We ran DFT (PBEsol) on Ni7AgIn4 (space group #44) (pressurized to 5 GPa) and found that its volume is 13.7 Å³ per atom.
When HfCo8 (space group I4/mmm) is calculated with DFT (PBEsol), the volume is 11.4 Å³ per atom.
We ran DFT-LDA on MgAlB4 (space group #191) (remark: doubtful: it includes the strain energy of another functional's geometry) and found that its formation energy is -0.18 eV per atom.
When Zr3NiO (space group #63) (+0.75% equibiaxial strain in (010)) is calculated with r2SCAN meta-GGA, the energy relative to the unstrained cell is 1.654 meV/atom and the mean in-plane stress, positive in tension is 2.183 GPa.
When Mo15Ru (space group Pm-3m) is calculated with SG4, the density of states within about 0.4 eV of the Fermi level is 0.793 states/eV per atom.
When Ca3Au2Hg2Sb4 (space group #164) is calculated with DFT (PBEsol), the formation energy is -0.60 eV per atom.
We ran r2SCAN meta-GGA on ordered Sn0.3Ge0.4Si0.3 (space group #44) and found that its formation energy is 0.10 eV per atom.
When GdCoGe3 (space group #65) is calculated with DFT (PBEsol), the magnetic moment is 1.42 μB per atom.
When Mg2PbSe2Te (space group #36) is calculated with DFT (PBEsol), the electron effective mass is 0.28 electron masses.
We ran DFT (PBEsol) on Pb4Ge7C5 (space group Pm) (on the lattice of Sn4Ge7C5) and found that its calculated band gap is 0.00 eV.
When ScCuS2O8 (space group #12) is calculated with TASK (remark: doubtful), the electron effective mass is 2.68 electron masses.
When Mg3Al2P4 (space group C2/c) (at 1.5 GPa) is calculated with mTASK, the calculated band gap is 2.69 eV.
We ran DFT (PBEsol) on CsSmO2 (space group #166) and found that its density is 6.930 g/cm³, its mean distance to the nearest neighbour is 2.536 Å, its lattice constant a is 3.594 Å, its lattice constant c is 20.26 Å and its mean distance from the Cs site to its 6 nearest neighbours is 3.062 Å.
We ran r2SCAN meta-GGA on MoPb3S6Se2 (space group #12) and found that its volume is 26.7 Å³ per atom.
We ran HSE06+D3 on C17H15NO4 (space group P1) (at 1.5 GPa) and found that its calculated smallest direct gap is 3.496 eV.
When Ru4Ni5 (space group #139) (with the lattice vectors of Ru4Ir5) is calculated with SevenNet-l3i5 (machine-learned potential), the bulk modulus is 95 GPa.
We ran MACE-MPA-0 (machine-learned potential) on Ti2CrPt (space group #40) (remark: not the ground state) and found that its volume is 15.1 Å³ per atom.
We ran optPBE-vdW on In5GaSe6 (space group #8) and found that its hole mass (harmonic mean over directions) is 0.169 m_e.
We ran r2SCAN-L on Hg2MnPN4 (space group #42) and found that its magnetic moment is 0.00 μB per atom.
We ran DFT (PBEsol) on ordered Mg0.5Zn0.5O (space group #59) and found that its volume is 9.5 Å³ per atom.
We ran SOGGA on Hf5Mn4Cu (space group #123) (-1.2% axial strain in the [110] direction) and found that its density of states within about 0.2 eV of the Fermi level is 1.064 states/eV per atom, its spin polarisation near the Fermi level is -37.58 % and its largest spin moment on one atom is 0.914 μB.
When C10F8 (space group #14) is calculated with rVV10, the volume is 12.0 Å³ per atom. Measurements on C10F8 (P21/c) find a volume of 11.76 Å³/atom (100 K, diffraction).
When Sn2Te3 (space group P1) (+0.5% biaxial strain in the (001) plane) is calculated with DFT (PBEsol), the calculated band gap is 0.00 eV.
When CoPd4Ni2Au (space group #99) is calculated with DFT-LDA, the magnetic moment is 0.57 μB per atom.
When InGa3Al4Se8 (space group #156) is calculated with BEEF-vdW, the electron effective mass is 0.68 electron masses.
When Pt2Ni2Ru3Rh (space group I4mm) is calculated with HSE06 hybrid DFT, the density of states within about 0.2 eV of the Fermi level is 0.757 states/eV per atom.
We ran DFT-LDA on Pd2Ge (space group P63/mmc) (remark: doubtful: it includes the strain energy of another functional's geometry) and found that its formation energy is -0.41 eV per atom.
We ran vdW-DF-C09 on atokite (Pd3Sn) (-2% equibiaxial strain in (001)) and found that its energy relative to the unstrained cell is 8.893 meV/atom and its mean in-plane stress, positive in tension is -4.705 GPa.
When SnBi4S7 (space group #8) (-3% axial strain in the [100] direction) is calculated with SevenNet-0 (machine-learned potential), the volume is 27.2 Å³ per atom.
When AuCu (space group Pm-3m) (-2.4% biaxial strain in the (001) plane) is calculated with SG4 (remark: doubtful: the k-mesh, or the interpolation on it, may be too coarse), the energy relative to the unstrained cell is -3.848 meV/atom.
We ran r2SCAN meta-GGA on SrPtPb (space group P63/mmc) and found that its density of states within about 0.2 eV of the Fermi level is 0.462 states/eV per atom and its energy relative to the P213 structure is -5.81 meV/atom.
We ran r2SCAN meta-GGA on pyrite-type palladium diselenide (applied [110]–[001] shear of +1.8%) and found that its energy relative to the unstrained cell is 0.607 meV/atom and its shear stress is 0.527 GPa.